Simulation summary

[DFT (PBE)] KCaCO3F in P-6m2, (11-20) surface, 12.9 Å film: mean distance to the nearest neighbour = 1.786 Å, distance between the film's outermost nuclei = 12.41 Å, shortest distance between two atoms = 1.274 Å
[DFT (PBEsol)] tetragonal NbS2 in I41/amd, (001) surface plane, 4.8 Å film (remark: doubtful): density of states within about 0.2 eV of the Fermi level = 0.430 states/eV per atom
[DFT (PBEsol)] trigonal TiMoN2 in P-3m1 (remark: without LO-TO splitting): top optical phonon = 622 cm⁻¹
[HSE06@PBE] monoclinic ordered GeS0.5Se0.5 in P21/m, free-standing 2D crystal, 3 layers: ionization potential = 4.9 eV [lab value: GeS0.5Se0.5 (alloy, Pnma): ionisation energy 5.6 eV (XPS)]
[DFT (PBE)] tetragonal SrNi2As2 in I4/mmm: lattice constant a = 4.155 Å, lattice constant c = 10.64 Å, density = 6.416 g/cm³, mean distance to the nearest neighbour = 2.561 Å, shortest distance between two atoms = 2.375 Å [lab value: a = 4.137, c = 10.188 Å (ThCr2Si2-type tetragonal, single crystal, 124 K, single-crystal x-ray diffraction)]
[PBE+D3(BJ)] trigonal Se in P3221, Te substitutional (TeSe), 1.85% Te: lattice constant a = 4.062 Å, lattice constant c = 5.139 Å, mean distance from the doped site to its 2 nearest neighbours = 2.623 Å, change in volume per atom = 0.895 %
[DFT (PBE)] monoclinic Sr2HfRuO6 in C2/m, Ag substitutional on Sr (AgSr), 1 in 8: density of states within about 0.4 eV of the Fermi level = 0.263 states/eV per atom, spin polarisation near the Fermi level = -68.51 %, net spin moment of the cell = 9 μB, largest spin moment on one atom = 1.187 μB
[DFT (PBEsol)] Ni2InSb in Pmn21, (010) surface, 12.2 Å film: density of states within about 0.2 eV of the Fermi level = 0.538 states/eV per atom
[DFT-LDA] half-Heusler MgCuSn, (110) surface plane, 4.4 Å film (remark: doubtful): density of states within about 0.2 eV of the Fermi level = 0.499 states/eV per atom
[DFT (PBEsol)] rock salt SnC, (001) surface plane, 4.7 Å film: work function = 4.4 eV
[PBE+D3(BJ)] orthorhombic InGaAlSb3 in Imm2, (010) surface plane, 4.4 Å film (remark: doubtful: it includes the strain energy of another functional's geometry): surface energy = 0.6 J/m²
[AM05] rutile WO2 in P42/mnm: density of states within about 0.2 eV of the Fermi level = 0.288 states/eV per atom
[DFT (PBEsol)] trigonal AuInTe2 in P3m1: density of states within about 0.2 eV of the Fermi level = 0.242 states/eV per atom, mean Fermi velocity = 3.310 10⁵ m/s, shear modulus (Hill average) = 10.91 GPa, Young's modulus (Hill average) = 30.44 GPa, elastic constant C11 = 70.95 GPa, elastic constant C12 = 52.13 GPa
[HSE06@PBE] rhombohedral Ba2PCl in R-3m, (11-20) surface plane, 6.8 Å film: computed band gap = 1.2 eV
[DFT (PBEsol)] cubic ordered Ta0.25Nb0.75C in Pm-3m: density = 9.589 g/cm³, mean distance to the nearest neighbour = 2.223 Å, lattice constant a = 4.447 Å, mean distance from Ta to its 6 nearest neighbours = 2.223 Å, mean distance from Nb to its 6 nearest neighbours = 2.223 Å
[r2SCAN meta-GGA] monoclinic ordered WSe1.5S0.5 in Cm, free-standing 2D crystal, 1 layer (remark: doubtful: it includes the strain energy of another functional's geometry): energy of formation = -0.7 eV per atom
[DFT (PBE)] rorisite (CaFCl), neutral Ca monovacancy (VCa), 48-atom cell: mean outward shift of the defect site's first shell of neighbours = 0.207 Å, largest shift of a host atom = 0.208 Å
[DFT (PBEsol)] α-cristobalite SiO2: shear modulus (Hill average) = 39.55 GPa, Young's modulus (Hill average) = 59.69 GPa, elastic constant C11 = 52.01 GPa, elastic constant C12 = 3.47 GPa, elastic constant C13 = -8.10 GPa, elastic constant C33 = 43.80 GPa [lab value: shear modulus 39.1 GPa (α-cristobalite, 298 K, Voigt-Reuss-Hill average), Young's modulus 65.2 GPa (Hill average of Brillouin-scattering elastic constants), C11 59.4 GPa (Brillouin scattering), C12 3.8 GPa (Brillouin scattering), C13 -4.4 GPa (single crystal, Brillouin scattering), C33 42.4 GPa (single crystal, Brillouin scattering)]
[r2SCAN meta-GGA] PtNiSi2, (010)-oriented slab, about 12 Å thick (on the ordered crystal's own axes): density of states within about 0.2 eV of the Fermi level = 0.460 states/eV per atom
[DFT (PBEsol)] Pd, Ag substitutional (AgPd), 3.7% Ag: lattice constant a = 3.882 Å, mean distance from the doped site to its 12 nearest neighbours = 2.751 Å, change in volume per atom = 0.311 %
[MACE-MPA-0 (machine-learned potential)] rhombohedral ordered CdS0.5Se0.5 in R3m: volume = 28 Å³ per atom
[DFT (PBE)] orthorhombic LaSO in Cmce: volume = 20 Å³ per atom [lab value: volume 19.43 Å³/atom (diffraction)]
[PBE0@PBE] monoclinic In3Al2GaN6 in Cm, (010) surface plane, 14.9 Å film: ionization potential = 6.4 eV
[WC] tetragonal Fe4Co in I4/mmm, (001) surface plane, 14.1 Å film (remark: doubtful: it includes the strain energy of another functional's geometry): surface energy = 3.0 J/m²